K2TiCl6 (Fm-3m): calculated and measured properties

Lattice constant a: calculated: DFT (LDA) 9.419 Å | expt.: 9.78 Å (cubic); 9.792 Å (diffraction)
Formation energy: calculated: DFT (LDA) -2.001 eV/atom; SevenNet-l3i5 (machine-learned potential) -1.831 eV/atom | expt.: -1747 kJ/mol, or -2.012 eV/atom (formation enthalpy)
Density: calculated: DFT (LDA) 2.692 g/cm³ | expt.: 2.4 g/cm³ (298 K)